Formula, Space group, Case, Functional, Refractive index at 589 nm, Birefringence at 589 nm, measured
europium orthosilicate, C2/m, "gap: HSE06, wavelength: 589, thickness: 500", "r²SCAN with independent particles and HSE06's gap, at 589 nm", 2.15, 0.152, "Eu2SiO4 (P21/c): refractive index = 1.915 (at 589 nm, greatest principal value, 295 K, interference microscopy on immersed wedges)"